DFT results

[WC] In [I4/mmm], (001) surface, 20.2 Å film (remark: doubtful): density of states within about 0.2 eV of the Fermi level = 0.433 states/eV per atom
[DFT-HSE06] Sn3SSe5 [Cm]: computed smallest direct gap = 1.461 eV; vs experiment: Sn3SSe5 (alloy, P-3m1): optical gap = 1.41 eV (300 K, piezoreflectance)
[BLYP] RuNi(101) surface [P4/mmm], slab thickness = 4.2 Å: computed band gap = 0.00 eV
[DFT-PBE] fluorite-type AuIn2, Pt_Au center, 1 in every 8 substituted (remark: doubtful): density of states within about 0.4 eV of the Fermi level = 0.343 states/eV per atom
[DFT-PBE] Al6WO12 [R-3]: computed band gap = 3.07 eV
[PET-OMat-S+D3(BJ) (machine-learned potential)] HfSSe [P3m1], Te_S center (site 3 of 3), 1 in every 12 substituted: substitution energy = 1.42 eV
[PET-OMat-S (machine-learned potential)] tetragonal yttrium dicarbide(100) surface, slab thickness = 5.4 Å: surface energy = 1.19 J/m2
[DFT (LDA)] AgInS2 [Fdd2], Zn substituting for Ag, under -1% of biaxial strain in the (110) plane, 1 in 8 (remark: doubtful: it includes the strain energy of another functional's geometry): substitution energy = -0.20 eV
[MACE-MPA-0+D3(BJ) (machine-learned potential)] BaSnZr2O6 [Pmm2]: volume = 15.1 Å³/atom
[DFT-PBEsol] wurtzite zinc sulphide(11-20) surface, slab thickness = 3.8 Å: surface energy = 0.41 J/m2
[DFT (LDA)] BiSbTe3 [C2/m], sheet, 1 layer: ionization energy = 5.36 eV
[vdW-DF-cx] CsTiF3 [Pm-3m], neutral V_Cs center, 40-atom supercell: net spin moment of the cell = 15 μB, largest spin moment on one atom = 1.640 μB
[DFT-PBEsol] MnP-type nickel monosilicide, Ge_Si center, 6.25% Ge-doped: lattice constant a = 5.113 Å, lattice constant b = 3.369 Å, lattice constant c = 5.525 Å, mean distance from the doped site to its 8 nearest neighbours = 2.458 Å, change in volume per atom = 0.678 %
[DFT-PBE] Hf5ZrGa2N2 [Cm]: density of states within about 0.4 eV of the Fermi level = 0.500 states/eV per atom
[DFT (LDA)] Ba4ICl7 [Pm], neutral H_i center, 24-atom cell, chemical potentials of the pure elements: defect formation energy = 2.10 eV
[PBE+D3(BJ)] 1T'-molybdenum ditelluride, sheet, thickness 1 layer: density of states within about 0.2 eV of the Fermi level = 0.257 states/eV per atom
[DFT-r2SCAN] SnSi4C5 [P3m1], In substituting for Sn, 1 in 4: computed widest gap near the Fermi level = 1.111 eV, computed gap between filled and empty levels = 0.000 eV
[HSEsol] TiBiRu2O6 [R3]: largest spin moment on one atom = 0.725 μB
[rigid-ion Morse (force field)] Sc2O3 (scandia) [R-3], (11-20) surface, slab thickness = 10.7 Å: surface energy = 1.62 J/m2
[DFT-PBE] NaY2ScS4(010) surface [C2/m], slab thickness = 3.9 Å: surface energy = 0.81 J/m2
[PET-OMat-S (machine-learned potential)] Ca2SbBr(11-20) surface [P-6m2], slab thickness = 5.3 Å: surface energy = 0.26 J/m2
[CHGNet 0.3.0 (machine-learned potential)] Sr2Ge (distrontium germanide) [Pnma], (010) surface, slab thickness = 5.1 Å: surface energy = 0.23 J/m2
[DFT-HSE06] CuPt-ordered In2PAs(11-20) surface, slab thickness = 8.4 Å: ionization energy = 5.43 eV
[DFT-PBE] YTaC2(10-10) surface [R-3m], slab thickness = 5.6 Å: density of states within about 0.2 eV of the Fermi level = 0.580 states/eV per atom